Within PET-OMat-S (machine-learned potential), the point defect Te_Bi in half-Heusler MgCuBi (F-43m, cubic) (1 in 8) is found to have a ΔE_sub of -0.42 eV.
Within PBE, a (110) slab of rock-salt strontium sulfide (6.4 Å film) is found to have a surface formation energy of 0.88 J/m2.
HgTaO3 (Pm-3m, cubic) was studied in PBE (remark: doubtful), where its density of states N(E) averaged over approximately E_F ± 0.4 eV equals 0.292 states/eV per atom.
A (001) slab of CoPtSi2 (P2_1, monoclinic) (14.1 Å film) was studied in PBE, where its density of states N(E) averaged over approximately E_F ± 0.2 eV equals 0.338 states/eV per atom.
Within SevenNet-0 (machine-learned potential), a (010) slab of BaPd2SbBi (Pmm2, orthorhombic) (17.1 Å film) is found to have a surface formation energy of 0.43 J/m2.
The neutral point defect Al_Ga (site 2 of 2) in ordered Ga0.4Al0.6Sb (Cm, monoclinic) (30-atom cell) was studied in PBE, where its mean outward displacement of first-shell atoms from the defect site equals 0.004 Å and its largest displacement magnitude among host-lattice atoms equals 0.004 Å.
A (100) slab of rutile germanium dioxide (11.1 Å film) was studied in HSE06@PBE, where its theoretical minimum direct energy gap equals 3.736 eV. As measured, bulk GeO2 (rutile, P42/mnm) has a band gap of 4.68 eV (10 K, optical absorption).
Within HSE06@PBE, the (010) surface of Ga5As4Sb (Cm) (4.1 Å film) is found to have a theoretical minimum direct energy gap of 2.224 eV.
A sheet of 2H-tantalum disulfide (2 layers) was studied in PBE+D3(BJ), where its cleavage energy E_cl equals 0.59 J/m2.
Within PET-OMat-S (machine-learned potential), the point defect Nb_Ti in ZrTi2N3 (P-3m1, trigonal) (1 in 8) is found to have a ΔE_sub of 1.52 eV.
Within WC, the neutral point defect V_Ga (site 2 of 5) in ordered GaP0.2As0.8 (Cm, monoclinic) (30-atom cell, from the pure elements) (remark: doubtful) is found to have a defect formation enthalpy ΔH_f of 3.00 eV.
Within PBEsol, the point defect Sb_Si (site 3 of 3) in ordered Ge0.625Si0.375 (Cm, monoclinic) (1 in 12) is found to have a lattice parameter a of 13.14 Å, a unit cell dimension b of 3.981 Å, a c-axis lattice parameter of 6.892 Å, an average nearest-neighbor distance at the 4-coordinate dopant site of 2.635 Å and a relative change in volume per atom of 1.761 %.
The (010) surface of TiSnO4 (Cmmm) (6.7 Å film) was studied in rigid-ion Morse (force field), where its surface formation energy equals 1.70 J/m2.
Within RPBE, the neutral point defect F_i in germanium nitride (Ge3N4) (I-43d, cubic) (28-atom cell) is found to have a total spin moment per cell of 0.999 Bohr magnetons and a maximum local spin moment of 0.050 Bohr magnetons.
A sheet of antimony trisulfide (Sb2S3) was studied in HSE06, where its electron affinity χ equals 4.45 eV.
Within PBEsol, the neutral point defect V_Ga (site 1 of 5) in Ga5AlAs6 (P3m1, trigonal) (48-atom cell) is found to have a mean outward displacement of first-shell atoms from the defect site of -0.269 Å and a largest displacement magnitude among host-lattice atoms of 0.363 Å.